r2SCAN gives AlFeLiSi (F4̄3m, #216) (NM calculation) a shear modulus of 59 GPa and a Young's modulus of 155 GPa.
PBEsol+DMFT at 600 K with a fixed double counting gives LaCo2 (P6/mmm) (double counting: fixed, kelvin: 600) a magnetic ions' share of the states at the poorer edge of the gap by DMFT, taken as 0 if there is no gap or a wide band sets it of 0.0 %.
r2SCAN predicts that lithium orthomolybdate (Fd3̄m, #227) has a volume of 10.6 Å³/atom. In the lab, Li2MoO4 (R-3) shows a volume of 13.49 Å³/atom (150 K, diffraction).
r2SCAN gives Al₂ZnPtNi₂ (P3̄m1, #164) an energy of formation of -0.65 eV/atom.